With hybrid DFT (HSE06), we obtain for In3GaTe2Se2 (space group F222) (+2% uniaxial strain along [001]) a theoretical E<sub>g</sub> of 0.43 eV. With PET-OMAD-S (machine-learned potential), we obtain for hexagonal ordered Hf<sub>0.5</sub>Zr<sub>0.5</sub> (space group P-6m2, #187) (-4.5% biaxial strain in the (0001) plane) a strain energy per atom of 41.93 meV/atom and a mean in-plane stress σ<sub>∥</sub> (positive = tensile) of -7.022 GPa. With PBE+U, we obtain for rhombohedral Ti<sub>2</sub>O<sub>3</sub> (space group R-3m, #166) (at 6 GPa) an average volume per atom of 17.5 Å^3/atom. Measurements on Ti2O3 (R-3c) at ambient pressure find a volume of 10.44 Å³/atom (diffraction). Calculations on rhombohedral B<sub>2</sub>NP (space group R-3m, #166) with r2SCAN+D3(BJ) yield a density of states within about 0.2 eV of the Fermi energy of 0.230 states/eV per atom.